DFT results

compound, symmetry, method, volume [Å³/atom], expt.
tetragonal Sn2AsSe, P4/mmm, GGA-PBEsol, 24.7, -
orthorhombic LiBaSn3, Pnma, r²SCAN, 29.0, -
Cs3AsO4, Cm, r²SCAN, 24.0, Cs3AsO4 (Pnma): volume = 23.30 Å³/atom (diffraction)
rhombohedral CoMnFe2O6, R3, r2SCAN+U, 9.9, -
monoclinic Nb2Te3, C2/m, r2SCAN+rVV10, 24.8, -
orthorhombic Re2RuB, Cmc21, r²SCAN, 12.1, -
tetragonal ordered PtIn0.5Al0.5, I4/mcm, GGA-PBE, 17.0, -
tetragonal LaPt2Cd2, I4/mmm, GGA-PBEsol, 21.3, -
ε-Fe2N, P-31m, r²SCAN, 10.1, volume = 9.75 Å³/atom (diffraction)
monoclinic Na2PdCl5, C2/m, r2SCAN+rVV10, 24.8, -
In3Te, Pm-3m, r2SCAN+rVV10, 28.8, -
CsBi4F13, I-4, r²SCAN, 15.7, -